Computed values

HSE06 gives rhombohedral Ta2VMo3 in R-3m, #166 (remark: doubtful: it includes the strain energy of another functional's geometry) a formation energy per atom of -0.10 eV/atom.

PBEsol gives cubic Cs2NaAlF6 in Fm-3m a formation energy per atom of -3.18 eV/atom.

rMS-RPBEl gives monoclinic Nb4Ru in C2/m, #12 (remark: doubtful: it includes the strain energy of another functional's geometry) a formation energy per atom of -0.14 eV/atom.

PBEsol predicts that monoclinic InGa6P2N2Sb3 in Cm, #8 has a formation energy per atom of -0.07 eV/atom.

MACE-MPA-0 (machine-learned potential) gives rhombohedral Cs5CuBi2 in R-3m, #166 a formation energy per atom of -0.28 eV/atom.

PET-OMAD-S (machine-learned potential) predicts that trigonal SrCaZn2Sn2 in P3m1, #156 has a formation energy per atom of -0.54 eV/atom.

HSE06 predicts that hexagonal Ti2VS3 in P6322, #182 (remark: doubtful: it includes the strain energy of another functional's geometry) has a formation energy per atom of -1.34 eV/atom.

SevenNet-l3i5 (machine-learned potential) predicts that rhombohedral Cd2HgO3 in R-3m, #166 has a formation energy per atom of -0.79 eV/atom.

r²SCAN+D3(BJ) gives PdAu5Cu4 in Cmmm a formation energy per atom of -0.09 eV/atom.

PET-OMat-S (machine-learned potential) predicts that orthorhombic Pd8Zn2As in Immm, #71 has a formation energy per atom of -0.35 eV/atom.

MACE-MPA-0 (machine-learned potential) gives orthorhombic ordered Sn0.75Si0.25O2 in C222, #21 a formation energy per atom of -1.93 eV/atom.

HSE06 gives monoclinic CoPt2Ni3 in Cm, #8 (remark: doubtful: it includes the strain energy of another functional's geometry) a formation energy per atom of -0.35 eV/atom.

PBEsol gives orthorhombic ZrTiCo2Ge2 in Pmn21, #31 a formation energy per atom of -0.72 eV/atom.

PBEsol gives orthorhombic Hf3Ti2W in Cmmm, #65 a formation energy per atom of 0.10 eV/atom.

rVV10 gives a sheet of ScIBr in P21/m (1 layer) a formation energy per atom of -1.55 eV/atom.

SevenNet-0 (machine-learned potential) predicts that trigonal InGeO3 in P-31m, #162 has a formation energy per atom of -1.49 eV/atom.

vdW-DF-C09 predicts that monoclinic Y5IrRhO12 in C2, #5 (remark: doubtful: it includes the strain energy of another functional's geometry) has a formation energy per atom of -2.94 eV/atom.

LDA gives tetragonal Sc5P4O in I4, #79 (remark: doubtful: it includes the strain energy of another functional's geometry) a formation energy per atom of -1.86 eV/atom.

PET-MAD-S 1.6 (machine-learned potential) predicts that tetragonal YRh2Zn2 in P4/mbm, #127 has a formation energy per atom of -0.57 eV/atom.

HSE06 gives Cs2Li2CdHgSe4 in C222 a formation energy per atom of -1.10 eV/atom.

optPBE-vdW predicts that TaSn2 in Fddd (remark: doubtful: it includes the strain energy of another functional's geometry) has a formation energy per atom of 0.02 eV/atom.

PBEsol gives FeCu3PtPd4 in Fmm2 a formation energy per atom of -0.10 eV/atom.

r²SCAN+D3(BJ) gives monoclinic TaPt2Se5Te in Cm, #8 a formation energy per atom of -0.49 eV/atom.

r2SCAN predicts that C54 TiSi2 in Fddd has a formation energy per atom of -0.53 eV/atom. In experiments on it, the formation enthalpy is -160 kJ/mol (mass spectrometry).